Simulation summary

At the r2SCAN level, O9 Sb2 Sr1 V2 (No. 41) shows a maximum local spin moment of 0.000 Bohr magnetons.

At the revPBE level, Ga3V3N8 (P-6) (+1.6% uniaxial strain along [11-20], other dimensions held) (remark: doubtful: it includes the strain energy of another functional's geometry) shows a strain energy E_s of -8.888 meV/atom.

At the PET-OMat-S (machine-learned potential) level, MnFe2Ni (C2/m) (+2% biaxial strain in the (001) plane) shows a mean atomic volume of 11.5 Å³ per atom.

According to LDA, AlN (aluminium nitride) (No. 187) has a mean atomic volume of 8.7 Å³ per atom. Experimentally, AlN (P63mc) has a volume of 10.43 Å³/atom (diffraction).

According to GFN1-xTB (tight binding), Mo3 S8 W1 (No. 25) ((010) in-plane biaxial strain of +2.4%) (remark: doubtful: it relaxed to a cell whose proportions differ from the given one's by over 8%) has a calculated minimum vertical band gap of 1.000 eV.

According to r²SCAN+SOC, Mg1 Pb1 S1 Se1 (No. 160) ((11-20) in-plane biaxial strain of -2.4%) has a calculated band gap of 0.84 eV.

According to PET-OMat-S (machine-learned potential), wurtzite cadmium(II) sulfide ((0001) in-plane biaxial strain of -1.6%) has a strain energy E_s of 3.768 meV/atom and an average in-plane normal stress (+ tensile, − compressive) of -1.451 GPa.

According to MACE-MPA-0 (machine-learned potential), Hg1 Mg1 Se1 Te1 (No. 160) has a mean atomic volume of 32.3 Å³ per atom.

At the PET-OMAD-S+D3(BJ) (machine-learned potential) level, S3 Se1 W2 (No. 156) ((0001) in-plane biaxial strain of -0.5%) shows a strain energy E_s of 0.833 meV/atom and an average in-plane normal stress (+ tensile, − compressive) of -1.577 GPa.

At the PBE level, Al6 As1 N5 (No. 8) shows a mean atomic volume of 12.4 Å³ per atom.

According to PBE+D3(BJ), Mo1 Se1 Te1 (No. 186) (remark: without LO-TO splitting) has a highest optical phonon frequency at Γ of 321 cm-1.

At the MACE-MPA-0 (machine-learned potential) level, Co3 Li4 Mo1 P4 (No. 38) (remark: without LO-TO splitting) shows a highest optical phonon frequency at Γ of 405 cm-1.

According to PBEsol, HgZn3S4 (P3m1) (+2.25% shear strain between [1-100] and [11-20]) has a CBM effective mass of 0.12 m0.

According to SevenNet-0+D3(BJ) (machine-learned potential), TiSnO4 (Cmmm) has a mean atomic volume of 11.5 Å³ per atom.

At the GLLB-SC level, MgO (magnesium monoxide) ((001) in-plane biaxial strain of +2.4%) shows a m_h* (harmonic average over directions) of 1.055 m0.

At the PBE level, Al2 Ge2 Ni7 (No. 187) shows an average DOS within approximately ±0.4 eV of the Fermi level of 0.560 states/eV per atom.

According to PBE, a two-dimensional crystal of Ca1 Cl4 Hg1 has an ionization potential of 7.76 eV.

According to PBE+D3(BJ), ZrSiTe (zirconium silicon telluride) (No. 129) (same cell size and shape as ZrGeTe) has a mean NN distance of 2.835 angstrom and an average distance from the Si site to its 8 nearest neighbors of 2.777 angstrom.

At the GW (G0W0 from PBE) level, In2GaAlP4 (P-4m2) shows a calculated band gap of 1.97 eV. Experimentally, Al0.25Ga0.25In0.5P (alloy, F-43m) has a band gap of 2.25 eV (disordered alloy, at direct-indirect crossover composition).

According to PBEsol, δ-AuSn (-2% uniaxial deformation along [11-20]) has a mean atomic volume of 22.5 Å³ per atom. When unstrained AuSn (P63/mmc) is measured, the volume is 22.35 Å³/atom (diffraction).

According to PBEsol, Ge1 O6 Si2 (No. 21) (at p = 3 GPa) has a longest Ge bond length in the first coordination shell of 1.725 angstrom and a ΔV/V of -2.513 %.

At the PBEsol level, Cs2NaAlCl6 (Fm-3m) shows a softest optical mode frequency at q = 0 (negative if unstable) of 51.28 cm-1, a direction-averaged optical dielectric constant of 2.945, a mean long-wavelength refractive index of 1.716 and a linear birefringence (e-ray index minus o-ray index) of 0.000.

According to r2SCAN, D022 TaNi3 (No. 139) has an average DOS within approximately ±0.2 eV of the Fermi level of 0.356 states/eV per atom and a mean carrier speed at the Fermi energy of 4.609 10⁵ m/s.

At the PBEsol level, BaCaTi2O6 (I-42m) (+1.2% biaxial strain in the (100) plane) shows a calculated band gap of 2.01 eV.